First-principles data

compound	symmetry	system	theory	remark	mean atomic volume [A^3/atom]	expt.
CdHg<sub>2</sub>	P6/mmm, #191	-	PBE	-	26.2	-
FeNiPdPt	Pmm2, #25	+2.4% (001) biaxial strain	MACE-MPA-0 (machine-learned potential)	-	14.0	-
HfTiGe2	Cmmm	-	PBE	-	17.7	-
CoCuSn<sub>2</sub>	P-6m2, #187	under uniaxial strain of -2% in the [11-20] direction	LDA	-	16.8	-
Al<sub>2</sub>Cu	P-3m1, #164	+1.5% (11-20) biaxial strain	PBE	-	15.0	unstrained Al2Cu (I4/mcm): volume = 14.96 Å³/atom (diffraction)
Sb<sub>2</sub>Te<sub>3</sub>	R-3m, #166	-1.5% (0001) biaxial strain	r2SCAN+rVV10	-	32.5	unstrained Sb2Te3 (R-3m): volume = 31.97 Å³/atom (302 K, diffraction)
CSi<sub>4</sub>	C2, #5	-	GFN1-xTB (tight binding)	-	16.9	-
alpha-W	-	-	SCAN	-	15.6	volume = 15.85 Å³/atom (298 K, diffraction)
WCrO6	P4/mmm	at 3 GPa	PBEsol	-	12.6	-
As<sub>2</sub>In<sub>3</sub>Sb	P3m1, #156	under uniaxial strain of -0.75% in the [11-20] direction	r²SCAN	-	30.6	-
MoTaW<sub>2</sub>	P2/m, #10	under uniaxial strain of +1% in the [010] direction	EAM (force field)	-	16.3	-
HfNb	Pm-3m, #221	-	PBE	-	19.9	-
MgY2Te4	P-6m2	+2% biaxial strain in the (0001) plane	revPBE	-	42.9	-
cubic Laves phase Ir<sub>2</sub>Zr	-	-	r²SCAN	-	16.8	volume = 16.61 Å³/atom (diffraction)
orthorhombic BiFeO<sub>3</sub>	-	-	revPBE	-	12.6	BiFeO3 (R3c): volume = 12.46 Å³/atom (298 K, diffraction)
HfO<sub>6</sub>Pb<sub>2</sub>Zr	R3m, #160	under uniaxial strain of +0.8% in the [0001] direction	r²SCAN	-	14.5	-
AlGa<sub>2</sub>N<sub>4</sub>Sc	P-42m, #111	-	PBEsol	-	11.8	-
O<sub>6</sub>PbSc<sub>2</sub>Sn	R-3, #148	-	LDA	-	13.6	-
GePt<sub>8</sub>Si<sub>7</sub>	Pm, #6	-1.5% (010) biaxial strain	PBEsol	-	14.9	-
HfO<sub>4</sub>W	Pmn2<sub>1</sub>, #31	+1.2% (001) biaxial strain	WC	-	11.9	-
3C-SiC	F-43m	+0.5% biaxial strain in the (001) plane	PBE	-	10.6	unstrained SiC (F-43m): volume = 10.35 Å³/atom (diffraction)
CdS<sub>2</sub>Se<sub>2</sub>Zn<sub>3</sub>	Cmm2, #35	+1.6% (100) biaxial strain	PBE	-	23.6	-
LaO<sub>2</sub>STi	P4/mmm, #123	-	SevenNet-0 (machine-learned potential)	-	15.3	-
GeSeSn<sub>2</sub>Te<sub>2</sub>	P3m1, #156	-	PBE	-	30.4	-
2H-S<sub>2</sub>W	-	-	r2SCAN+rVV10	-	18.1	volume = 17.68 Å³/atom (diffraction)
Se<sub>5</sub>TaV	I4mm, #107	-	MACE-MPA-0 (machine-learned potential)	-	37.4	-
Al<sub>2</sub>MgO<sub>6</sub>Zr	Pmma, #51	Pmma ordering, 67% unlike pairs	rigid-ion Morse (force field)	-	9.7	-
CoCuZr<sub>2</sub>	Pm, #6	under uniaxial strain of -0.75% in the [001] direction	EAM (force field)	doubtful: it relaxed to a cell whose proportions differ from the given one's by over 8%	16.2	-
HfSe<sub>2</sub>SnTe<sub>2</sub>	P3m1, #156	-	r2SCAN+rVV10	-	28.9	-
tetragonal FLaO	-	-	PBEsol	-	15.7	volume = 16.32 Å³/atom (diffraction)
FeLa<sub>2</sub>O<sub>6</sub>Ti	R-3, #148	-	MACE-MPA-0 (machine-learned potential)	-	12.8	-
O<sub>3</sub>PbZr	Amm2, #38	under uniaxial strain of -2% in the [010] direction	PBE	-	14.9	unstrained O3PbZr (Amm2): volume = 14.36 Å³/atom (diffraction)